Computed values

| Crystal | Space group | Case | Functional | Remark | Result | measured |
|---|---|---|---|---|---|---|
| TiSeCl | Pnma | - | r²SCAN+D4 | - | net spin moment 0.00 μB/atom | - |
| Rh₃Pb₂S₂ | No. 12 | - | r²SCAN+rVV10 | - | computed electronic band gap 0.00 eV | - |
| TaVO₄ | No. 109 | start: r²SCAN | spin-polarised G0W0 from r²SCAN | - | lowest empty d level relative to the conduction band minimum (G0W0 on top of r²SCAN) 0.00 eV | - |
| NaCaBeSi₂O₆F | No. 19 | - | r2SCAN | - | formation energy from the elements -3.15 eV per atom | - |
| Sc6Al2O | Fm-3m | - | r2SCAN | - | absolute ratio of negative- to positive-Grüneisen mode contributions to thermal expansion at 300 K, calculated with r²SCAN 0.00 %; fully quasi-harmonic mean linear thermal expansivity at T = 300 K computed with r2SCAN 11.5 ppm/K; r2SCAN-estimated thermal pressure coefficient αK_T at high temperature 2.89 MPa/K | - |
| Lu₂UO₆ | No. 71 | - | TASK | - | computed Eg^dir − Eg (TASK) 0.09 eV | - |
| Fe₇Ti₅O₁₈ | No. 1 | - | Meep, on r²SCAN+U with the gap of HSE06 | - | wire-grid polarizer extinction ratio at 248 nm 19.8 dB; WGP transmittance at 248 nm 54 % | - |
| InNbO₄ | No. 13 | - | r²SCAN, at 300 K with vibrations | - | equilibrium volume at 300 K (r2SCAN + phonons) 12.19 Å³ per atom | volume 11.96 Å³/atom (diffraction) |
| Ta₂Rh₃Ge | No. 194 | - | r2SCAN | - | r.m.s. velocity on the Fermi surface 3.32 10⁵ m/s; ωp,a 3.26 eV; Drude plasma frequency for E ∥ b 3.26 eV; ωp,c 3.70 eV | - |
| Ba₃Pd₄Sb₄ | No. 12 | - | Ziman's formula (on r²SCAN's electron-phonon coupling, with PBEsol's spin-orbit correction) | - | temperature coefficient of the phonon-limited resistivity at 300 K (r2SCAN, with any spin-orbit correction) 0.343 % per K | - |
| Gd₂Te₃ | No. 62 | (101)-oriented surface | r2SCAN | perhaps lowered by a distortion | specific surface energy 0.47 J/m² | - |
| Sc3Cu2Hg4 | P-6 | - | r2SCAN | - | formation energy from the elements -0.34 eV per atom | - |
| Ba₂ZnS₃ | No. 62 | - | r2SCAN | - | bulk elastic modulus 47 GPa | - |
| Hg₃AsF₆ | No. 162 | (10-10)-oriented surface | r²SCAN+rVV10 | - | work function φ 5.16 eV | - |
| Li₂PdO₂ | No. 71 | - | HSE06+D3 | - | formation energy from the elements -1.51 eV per atom | - |
| ScWO4 | P2/c | - | r²SCAN+U | - | maximum on-site magnetic moment 0.40 μB; magnetic polarization J 0.00 T; E(lowest non-FM order) − E(FM) -9.9 meV per magnetic atom | - |